Computed values

[r2SCAN+D3(BJ)] RbNaMg2P2 [P4mm]: mean electronic dielectric constant ε_∞ = 5.684, orientationally averaged refractive index in the long-wavelength limit = 2.384
[r2SCAN] ordered Mn2Ga0.5Al2.5(100) surface [C2/m], 11.8 Å thick: work function Φ = 4.57 eV
[r2SCAN] YbBr2(001) surface [Pnnm], 10.6 Å thick (remark: 4f levels left out): ionisation energy = 6.76 eV
[HSE06] Co2AgAl3(110) surface [P4/mmm], 4.0 Å thick: calculated band gap = 0.00 eV
[HISS] BaMnAs2O8(100) surface [C2/m], 8.1 Å thick (remark: not the ground state): electron affinity = 5.34 eV
[r2SCAN] La2Pt3NiAl4 [P-4m2]: density of states N(E) averaged over approximately E_F ± 0.4 eV = 0.695 states/eV per atom
[PBEsol] GaAl2BP4 [Amm2], Pb substituting for Al, 1 in 8: substitutional energy = 2.58 eV
[HSE06] CaSnO3 [R-3]: mean atomic volume = 13.4 Å^3/atom; vs measured: volume = 13.29 Å³/atom (diffraction)
[LDA] Ga7Te10 [R32], Au at the Ga position (Au_Ga) (site 1 of 3), site fraction 1/14 (remark: doubtful): total magnetic moment per cell = 0.000 μB
[vdW-DF2] CuAl2AsSe2 [I-4m2], (100) surface, 9.9 Å film: work function Φ = 4.76 eV
[HSE06] CuAsO4 [C2/c], neutral Cu vacancy (V_Cu), pure-element reservoirs, 36-atom supercell: formation enthalpy = 6.90 eV
[r2SCAN+D3(BJ)] ScBi7O4S8 [I4mm]: ρ_calc = 7.138 g/cm³, nearest-neighbor distance averaged over all atoms = 2.441 Å, cell parameter a = 5.532 Å, unit-cell edge length c = 27.80 Å, average distance from Bi to its 4 nearest neighbors = 2.560 Å, average distance from Sc to its 4 nearest neighbors = 2.117 Å
[r2SCAN] CuSi2P3 [Cm]: mean atomic volume = 17.9 Å^3/atom
[PBEsol] MoNi2(001) surface [Cmcm], 8.3 Å thick: work function Φ = 5.05 eV
[HSE06] Zr3Pt4Sb4 [I-42m], neutral Sb-on-Zr antisite (site 1 of 2), 33-atom cell, from the pure elements (remark: doubtful: it includes the strain energy of another functional's geometry): formation enthalpy = 3.42 eV
[PBEsol] ordered Sr0.8Ca0.2S(100) surface [I4/mmm], 4.2 Å thick: ionisation energy = 4.68 eV
[r2SCAN] Hf3Co2NiSi3 [P3m1]: cell parameter a = 3.936 Å, unit-cell edge length c = 10.82 Å, ρ_calc = 9.107 g/cm³, nearest-neighbor distance averaged over all atoms = 2.435 Å, min. internuclear distance = 2.388 Å
[r2SCAN] BaNiSi [Cmce]: mean atomic volume = 24.3 Å^3/atom
[BEEF-vdW] TiSi3O8 [P3m1] (remark: doubtful): effective mass of electrons = 4.75 m₀
[HSE06] CuAg3TiTe4 [I222]: average distance from Ag to its 4 nearest neighbors = 2.806 Å
[r2SCAN] ZrNi2P2 [I4/mmm]: cell parameter a = 3.693 Å, unit-cell edge length c = 9.434 Å
[vdW-DF3-opt2] TlOCl [Pmmn], free-standing 2D crystal, layer number N = 1: calculated direct gap E_g,dir = 1.452 eV
[r2SCAN] RuIr2Co9 [P-6m2]: density of states N(E) averaged over approximately E_F ± 0.4 eV = 0.930 states/eV per atom, spin polarization near E_F = -36.27 %, largest atomic spin magnetic moment = 1.921 μB
[r2SCAN] CeMo2CSi2 [P4/mmm], Al at the Si position (Al_Si), site fraction 1/8: substitutional energy = 0.59 eV